Computed values

Ba2Fe2Al2H13 [P3m1] by r²SCAN => atomic volume 9.7 Å^3/atom
Ba3Sc4O9 [R-3m] by r²SCAN => atomic volume 14.4 Å^3/atom
CsFeH3 [P6_3/mmc] by r²SCAN => atomic volume 16.1 Å^3/atom
YNi3Zn2 [P6/mmm], ISPIN = 1 by r²SCAN => atomic volume 14.4 Å^3/atom
cubic K3AlF6 by HSE06 => atomic volume 16.0 Å^3/atom
LiMoO2 [C2/m] by r²SCAN => atomic volume 9.1 Å^3/atom
Ba2SiTe4 [P2_1/m] by GGA-PBE => atomic volume 38.5 Å^3/atom
CdVO3 [Cmcm] by r²SCAN => atomic volume 16.1 Å^3/atom; vs measured: CdVO3 (Pnma): volume 13.39 Å³/atom (diffraction)